## YSc$_{2}$In$_{3}$Se$_{6}$ [C2/m]
HSE06 results
theoretical minimum vertical band gap: 1.310 eV

## SrCF [C2/m]
HISS results
theoretical minimum vertical band gap: 5.875 eV

## spinel Sc$_{2}$MgSe$_{4}$
DSH results
theoretical minimum vertical band gap: 2.563 eV
experiment: optical gap 2.3 eV (a weak edge, below a stronger one near 2.8 eV, at 295 K, from a Tauc plot of absorption, on a powder)

## RbLi2Bi [Fm-3m]
TASK results
theoretical minimum vertical band gap: 2.356 eV

## Sr$_{2}$In$_{2}$O$_{5}$ [I$\bar{4}$2m]
HSE06 results
theoretical minimum vertical band gap: 3.197 eV
directionally averaged hole effective mass (harmonic mean): 1.727 m0

## SrZn2As2 [P-3m1], on the lattice of SrZn2P2
HSE06@PBE results
theoretical minimum vertical band gap: 1.480 eV

## Al2PSb [R3m], at 4 GPa
MVS results
theoretical minimum vertical band gap: 1.451 eV

## MgSe [P42/mnm], +1.12% shear strain between [001] and [110]
HSE06 results
theoretical minimum vertical band gap: 3.640 eV
experiment: unstrained MgSe (zinc blende, F-43m): band gap 4.05 eV (300 K)

## TlGaSSe [C2/m]
HSE06 results
theoretical minimum vertical band gap: 1.471 eV

## Ag$_{2}$GeTeO$_{6}$ [R3], at the lattice parameters of Ag$_{2}$SiTeO$_{6}$
RS-DDH+SOC results
theoretical minimum vertical band gap: 2.942 eV

## AgCdAsS$_{4}$ [I$\bar{4}$]
revPBE0 results
theoretical minimum vertical band gap: 3.326 eV

## 4H-stannic sulfide, +1.5% [1$\bar{1}$00]/[11$\bar{2}$0] shear strain
TASK results
theoretical minimum vertical band gap: 2.465 eV
experiment: unstrained SnS2 (CdI2 type (C6), P-3m1): smallest direct gap 2.88 eV (direct transition, optical absorption)

## YbMg2Sb2 [P-3m1]
HSE06 results
theoretical minimum vertical band gap: 1.886 eV

## monoclinic As2Se3 [P21/c], -3% uniaxial strain along [001]
DSH results
theoretical minimum vertical band gap: 2.453 eV
experiment: unstrained As2Se3 (phase not stated): smallest direct gap 2.2 eV (single crystal, optical absorption and photoconduction)

## K$_{2}$NaBi [F$\bar{4}$3m], at the lattice parameters of K$_{2}$NaSb
HSEsol results
theoretical minimum vertical band gap: 0.663 eV

## Ag$_{2}$ZnSnS$_{4}$ (AZTS) [I$\bar{4}$], under an applied pressure of 2 GPa
HSE06 results
theoretical minimum vertical band gap: 1.724 eV

## Ba$_{2}$AsCl [R$\bar{3}$m]
PBE0@PBE results
theoretical minimum vertical band gap: 2.419 eV

## MgCN$_{2}$ (magnesium carbodiimide) [R$\bar{3}$m]
PBEsol results
theoretical minimum vertical band gap: 4.493 eV

## K$_{3}$InBr$_{4}$ [I4/mmm], (001)-plane biaxial strain: +3.6%
GW (G0W0 from PBEsol) results
theoretical minimum vertical band gap: 4.146 eV

## zinc aluminate spinel [Fd$\bar{3}$m], (110)-plane biaxial strain: -2%
SCAN0 results
theoretical minimum vertical band gap: 7.201 eV

## tetragonal PbTiO3 [P4mm], +3% biaxial strain in the (100) plane
HISS results
theoretical minimum vertical band gap: 4.301 eV

## MgSiO$_{3}$ (magnesium metasilicate) [R32]
HSE06 results
theoretical minimum vertical band gap: 7.395 eV
experiment: MgSiO3 (enstatite, Pbca): band gap 8.8 eV (300 K, normal-incidence specular reflectance)

## Ca$_{3}$WO$_{6}$ (tricalcium tungstate) [C2/m], ε_[100] = -1.5%, uniaxial
AK13 results
theoretical minimum vertical band gap: 3.808 eV

## CdGaSbTe [R3m]
HSE06 results
theoretical minimum vertical band gap: 0.614 eV
directionally averaged hole effective mass (harmonic mean): 0.099 m0

## Li$_{6}$NO$_{5}$I [F$\bar{4}$3m]
DD-r2SCANH results
theoretical minimum vertical band gap: 7.537 eV

## Sn$_{2}$SiS$_{2}$Se$_{4}$ [P3m1]
LDA results
remark: doubtful: the gap is so narrow that the bands may be crossed or inverted
theoretical minimum vertical band gap: 0.620 eV

## CdAs2 [I4122]
HSE06 results
theoretical minimum vertical band gap: 1.501 eV

## Ga$_{3}$P$_{2}$As [P3m1], (0001)-plane biaxial strain: +1.5%
PBEsol+D3(BJ) results
theoretical minimum vertical band gap: 1.092 eV

## Mg$_{3}$ZnSi$_{2}$O$_{8}$ [Cm]
LDA results
theoretical minimum vertical band gap: 3.842 eV

## cubic BAs [F-43m], -1% uniaxial strain along [001]
GFN1-xTB (tight binding) results
theoretical minimum vertical band gap: 3.378 eV
experiment: unstrained BAs (F-43m): smallest direct gap 4.12 eV (298 K, ellipsometry)

## Sn3TeSe5 [R3]
r2SCAN+rVV10+SOC results
theoretical minimum vertical band gap: 0.727 eV

## KSrRhH$_{6}$ [F$\bar{4}$3m], (110)-plane biaxial strain: +1%
r2SCAN+D3(BJ)-ATM results
theoretical minimum vertical band gap: 3.371 eV